Within GFN1-xTB (tight binding), titania(B) (space group C2/m, No. 12) (biaxial ε∥ = -3%, (001) plane) is found to have a volume of 10.2 Å³/atom. Experimentally, unstrained TiO2 (P42/mnm) has a volume of 10.39 Å³/atom (300 K, diffraction). hexagonal cesium magnesium trichloride (+0.75% [0001] uniaxial strain) was studied in DFT-LDA, where its volume equals 26.1 Å³/atom.